| Crystal | Space group | System | expt. | Theory | Remark | Result |
|---|---|---|---|---|---|---|
| Rb4Cl3Br | I4/mmm, no. 139 | S on the Cl site (site 1 of 2), site fraction 1/15 | - | HSE06 hybrid DFT | - | cell parameter a 6.761 angstrom; length of lattice vector c 13.49 angstrom; average nearest-neighbor distance at the 6-coordinate dopant site 3.396 angstrom; lattice volume change on a per-atom basis 0.467 % |
| Ga7HgP4As4 | P1, no. 1 | intermediate defect pair | - | r2SCAN meta-GGA | - | cell parameter a 9.632 angstrom; length of lattice vector b 9.689 angstrom; length of lattice vector c 9.612 angstrom; d_min(Hg–Hg) 4.014 angstrom |
| ZrTiN2 | P4mm, no. 99 | C on the N site (site 1 of 8), 6.25% C-doped | - | r2SCAN meta-GGA | - | cell parameter a 3.148 angstrom; length of lattice vector c 17.73 angstrom; average nearest-neighbor distance at the 6-coordinate dopant site 2.243 angstrom; lattice volume change on a per-atom basis 0.494 % |
| InGa3AlP5 | Imm2, no. 44 | - | - | HSE06 hybrid DFT | - | cell parameter a 3.923 angstrom; length of lattice vector b 3.924 angstrom; length of lattice vector c 27.83 angstrom |
| cubic perovskite BaNbO3 | Pm-3m | Ge substituting for Nb, 7.14% Ge | - | r2SCAN meta-GGA | - | cell parameter a 4.088 angstrom; average nearest-neighbor distance at the 6-coordinate dopant site 1.949 angstrom; lattice volume change on a per-atom basis -0.897 % |
| filled skutterudite SrPt4Ge12 | - | Si on the Ge site, site fraction 1/24 | - | r2SCAN meta-GGA | - | cell parameter a 8.671 angstrom; average nearest-neighbor distance at the 4-coordinate dopant site 2.455 angstrom; lattice volume change on a per-atom basis -0.422 % |
| YSc3As4 | Cmmm, no. 65 | - | - | r2SCAN meta-GGA | - | cell parameter a 7.880 angstrom; length of lattice vector b 11.15 angstrom; length of lattice vector c 3.943 angstrom; density 5.019 g cm⁻³; avg. NN distance r_NN 2.759 angstrom; average distance between As and its 6 nearest neighbours 2.788 angstrom |
| La3Ru2Sn7 | P2/m | As substituting for Sn (site 2 of 4), 1 in 14 | - | r2SCAN meta-GGA | - | cell parameter a 4.720 angstrom; length of lattice vector b 4.686 angstrom; length of lattice vector c 14.07 angstrom; average distance from the impurity site to its closest neighbour 2.395 angstrom; lattice volume change on a per-atom basis -1.437 % |
| Mn3IrSi | P213, no. 198 | - | a = 6.504 Å (300 K, powder neutron diffraction) | GGA-PBEsol | - | cell parameter a 6.253 angstrom; density 10.46 g cm⁻³; avg. NN distance r_NN 2.426 angstrom; minimum atomic pair distance r_min 2.361 angstrom |
| CaIr2GaSi | P4/nmm, no. 129 | - | - | r2SCAN meta-GGA | - | cell parameter a 4.125 angstrom; length of lattice vector c 10.13 angstrom; density 10.07 g cm⁻³; avg. NN distance r_NN 2.554 angstrom; minimum atomic pair distance r_min 2.362 angstrom |
| Sc4RhCo2Zn | R-3m, no. 166 | - | - | r2SCAN meta-GGA | - | cell parameter a 4.540 angstrom; length of lattice vector c 22.37 angstrom |
| TaNbMnB4 | Imm2 | - | - | GGA-PBEsol | - | cell parameter a 3.055 angstrom; length of lattice vector b 3.198 angstrom; length of lattice vector c 13.60 angstrom |
| Hg3ZnS2Se2 | Pmm2, no. 25 | - | - | r2SCAN meta-GGA | - | cell parameter a 4.143 angstrom; length of lattice vector b 8.404 angstrom; length of lattice vector c 5.950 angstrom |
| Fe5CoSi2 | P-4m2 | - | - | r2SCAN meta-GGA | - | cell parameter a 3.979 angstrom; length of lattice vector c 5.560 angstrom |
| CuSn2 | Fm-3m, no. 225 | - | - | r2SCAN meta-GGA | - | cell parameter a 6.428 angstrom; density 7.528 g cm⁻³; avg. NN distance r_NN 2.783 angstrom; minimum atomic pair distance r_min 2.783 angstrom |
| Be2GeSiP4 | I-4 | - | - | r2SCAN meta-GGA | - | cell parameter a 5.154 angstrom; length of lattice vector c 10.28 angstrom |
| Zn2InAl3O8 | R-3m, no. 166 | - | - | r2SCAN meta-GGA | - | cell parameter a 5.784 angstrom; length of lattice vector c 14.82 angstrom |
| Cu2Ga2SeTe3 | C2 | - | - | r2SCAN meta-GGA | - | cell parameter a 13.14 angstrom; length of lattice vector b 5.937 angstrom; length of lattice vector c 5.927 angstrom |
| InGa2Te2Se | Cm, no. 8 | - | - | r²SCAN+D3(BJ) | - | cell parameter a 17.41 angstrom; length of lattice vector b 4.069 angstrom; length of lattice vector c 10.97 angstrom; density 5.323 g cm⁻³; avg. NN distance r_NN 2.564 angstrom; interaxial angle β in the conventional cell 109.0 degrees |
| Zr3S2Te4 | P3m1 | Se substituting for S (site 1 of 2), 12.5% Se | - | r²SCAN+D3(BJ) | - | cell parameter a 3.879 angstrom; length of lattice vector c 19.52 angstrom; average nearest-neighbor distance at the 3-coordinate dopant site 2.688 angstrom; lattice volume change on a per-atom basis 0.518 % |
| B-Ta2O5 | C2/c | Cu substituting for Ta, 1 in 12 | - | r2SCAN meta-GGA | - | cell parameter a 12.77 angstrom; length of lattice vector b 4.845 angstrom; length of lattice vector c 5.485 angstrom; average nearest-neighbor distance at the 6-coordinate dopant site 1.925 angstrom; lattice volume change on a per-atom basis -1.788 % |
| Sc2Se | P63/mmc, no. 194 | Cl on the Se site, site fraction 1/8 | - | r2SCAN meta-GGA | - | cell parameter a 3.568 angstrom; length of lattice vector c 12.31 angstrom; average nearest-neighbor distance at the 6-coordinate dopant site 2.773 angstrom; lattice volume change on a per-atom basis -1.174 % |
| CaCu2GaGe | Imm2, no. 44 | - | - | r2SCAN meta-GGA | - | cell parameter a 4.040 angstrom; length of lattice vector b 4.118 angstrom; length of lattice vector c 10.44 angstrom |
| orthorhombic CuGeO3 | Pmma | Pb substituting for Ge, 1 in 8 | - | r²SCAN+D3(BJ) | not the ground state | cell parameter a 8.149 angstrom; length of lattice vector b 2.975 angstrom; length of lattice vector c 4.894 angstrom; average nearest-neighbor distance at the 4-coordinate dopant site 2.060 angstrom; lattice volume change on a per-atom basis 1.088 % |
| Cu3PSe4 | Pmn21 | Hg substituting for Cu (site 1 of 2), 1 in 12 | - | r2SCAN meta-GGA | - | cell parameter a 7.851 angstrom; length of lattice vector b 6.686 angstrom; length of lattice vector c 6.413 angstrom; average nearest-neighbor distance at the 4-coordinate dopant site 2.680 angstrom; lattice volume change on a per-atom basis 3.134 % |
| dicalcium cuprate (Ca2CuO3) | Immm, no. 71 | Bi on the Cu site, 11.1% Bi-doped | - | r2SCAN meta-GGA | - | cell parameter a 3.271 angstrom; length of lattice vector b 3.818 angstrom; length of lattice vector c 12.25 angstrom; average nearest-neighbor distance at the 4-coordinate dopant site 2.145 angstrom; lattice volume change on a per-atom basis 2.893 % |
| Heusler FeCo2Ga | - | Pb on the Co site, site fraction 1/16 | - | r2SCAN meta-GGA | - | cell parameter a 5.785 angstrom; average nearest-neighbor distance at the 8-coordinate dopant site 2.694 angstrom; lattice volume change on a per-atom basis 6.103 % |
| TiV14W12 | I4/mmm, no. 139 | - | - | r2SCAN meta-GGA | - | cell parameter a 9.206 angstrom; length of lattice vector c 9.245 angstrom |
| CaRh2P2 | I4/mmm, no. 139 | Pt on the Rh site, site fraction 1/10 | - | r2SCAN meta-GGA | - | cell parameter a 4.023 angstrom; length of lattice vector c 9.676 angstrom; average nearest-neighbor distance at the 4-coordinate dopant site 2.461 angstrom; lattice volume change on a per-atom basis 0.513 % |
| HfWSi | Pnma, no. 62 | Nb on the Hf site, site fraction 1/8 | - | r2SCAN meta-GGA | - | cell parameter a 6.885 angstrom; length of lattice vector b 3.492 angstrom; length of lattice vector c 8.138 angstrom; average nearest-neighbor distance at the 9-coordinate dopant site 2.855 angstrom; lattice volume change on a per-atom basis -0.700 % |
| Y2Pt3Al | P63/mmc, no. 194 | - | - | r2SCAN meta-GGA | - | cell parameter a 5.551 angstrom; length of lattice vector c 8.296 angstrom |
| Ge2S3Se | Cm | P substituting for S (site 2 of 3), 5.56% P | - | r²SCAN+D3(BJ) | - | cell parameter a 10.74 angstrom; length of lattice vector b 5.930 angstrom; length of lattice vector c 5.930 angstrom; average nearest-neighbor distance at the 2-coordinate dopant site 2.326 angstrom; lattice volume change on a per-atom basis -0.520 % |